formula  space group  theory  remark  result  expt.
P42/nmc Nb4O5(100) on Cmc21 Si2N2O(110)  -  r2SCAN+rVV10  this method failed a lab check: work of separation  work of interfacial separation 2.94 J/m^2  -
FeNi(101)/NiMnSb(111)  -  r2SCAN+rVV10  -  work of interfacial separation 3.42 J/m^2; minimum atom–atom distance between film and substrate 2.41 Å; work function of the film minus that of the substrate 1.23 eV  -
PtO₂/PbI₂ vdW heterojunction  -  r2SCAN+rVV10 with HSE06 band edges  -  conduction band lineup (top layer measured from the bottom layer) -0.488 eV  -
Bi(011̄2)/NbRuSb(110)  -  r2SCAN+rVV10  this method failed a lab check: work of separation  work of interfacial separation 1.55 J/m^2  -
PbTi₃O₇(100)/Ga₂AsP(100) [zincblende (110)]  -  r2SCAN+rVV10  -  work of interfacial separation 1.02 J/m^2; minimum atom–atom distance between film and substrate 1.84 Å; interface dipole potential -0.964 eV  -
YMg(100) contact on BaSnO₃(100)  -  r2SCAN+rVV10 with HSE06 band edges  this method failed a lab check: a barrier's change between two metals on one substrate  n-SBH -0.570 eV; p-SBH 3.15 eV  -
TiSi₂(001) [Cmcm]/TiSe(101̄0)  -  r2SCAN+rVV10  -  work of interfacial separation 1.81 J/m^2; minimum atom–atom distance between film and substrate 2.39 Å; work function of the film minus that of the substrate 0.571 eV  -
Pm-3m MgAu(100) on R3m InGaZnO4(11-20)  -  r2SCAN+rVV10  -  minimum atom–atom distance between film and substrate 1.97 Å; interface dipole potential -0.479 eV  -
NdSe(100)/Cu(110), fit 2  -  r2SCAN+rVV10  -  work of interfacial separation 1.70 J/m^2; minimum atom–atom distance between film and substrate 2.58 Å; work function of the film minus that of the substrate -1.98 eV  -
TbZn(110)/LiNbO₂(0001), fit 2  -  r2SCAN+rVV10  -  minimum atom–atom distance between film and substrate 2.34 Å; interface dipole potential 3.37 eV  -
tetragonal AlLaGe  I4₁md, #109  r2SCAN meta-GGA  -  mean atomic volume 23.6 Å^3/atom  volume = 23.23 Å³/atom (diffraction)
Pmc21 AlGaN2(100) [wurtzite (11-20)] on Fm-3m LaN(100)  -  r2SCAN+rVV10  -  work of interfacial separation 2.75 J/m^2; minimum atom–atom distance between film and substrate 1.99 Å; interface dipole potential 2.59 eV  -
Fm-3m ErAs(100) on F-43m CdTe(100)  -  r2SCAN+rVV10  -  minimum atom–atom distance between film and substrate 2.64 Å; interface dipole potential -0.448 eV  -
Pt(100) contact on MgSe(100)  -  r2SCAN+rVV10 with HSE06 band edges  this method failed a lab check: a barrier's change between two metals on one substrate  n-SBH 0.573 eV; p-SBH 1.96 eV  -
Pd(100)/Ga₃PO₇(112̄0)  -  r2SCAN+rVV10  -  minimum atom–atom distance between film and substrate 2.12 Å; interface dipole potential -0.481 eV  -
Gd₃BiO₃(100)/BaSnO₃(110)  -  r2SCAN+rVV10  -  work of interfacial separation 2.14 J/m^2; minimum atom–atom distance between film and substrate 2.14 Å; interface dipole potential -1.15 eV  -